How well do first-principles methods describe Y2WO6 (P212121)?

Volume
- calculated, r2SCAN: 12.97 Å³/atom
- expt.: 13.01 Å³/atom (diffraction)